Computed values

Calculations on beta-Si3N4 (P63/m) (+2% equibiaxial strain in (10-10)) with PET-OMat-S+D3(BJ) (machine-learned potential) yield a volume of 10.7 Å³ per atom. Measurements on unstrained Si3N4 (P63/m) find a volume of 10.40 Å³/atom (295 K, diffraction).